Calculated properties

Mn2Pd3Pt3 (space group Pmmm) / r2SCAN / calculated band gap: 0.0 eV
NaCdBr3 (space group R-3) / HSE06 / calculated band gap: 4.2 eV
As2HgO7Sr (space group P-1) / HSE06 / calculated band gap: 3.2 eV
Mg4In2Bi (space group I-42d) / r2SCAN / calculated band gap: 0.0 eV
valentinite (antimony(III) oxide) / GW (G0W0@r²SCAN) / calculated band gap: 3.8 eV; vs measured: optical gap 3.32 eV (taking the transition as direct, at an unstated temperature, by diffuse reflectance, on a powder)
CCo2InMn (space group P4/mmm) / r2SCAN / calculated band gap: 0.0 eV
MgPd6Si4 (space group P-6m2) / r2SCAN / calculated band gap: 0.0 eV
Ga2SSeTe (space group Cc) / HSE06 / calculated band gap: 1.9 eV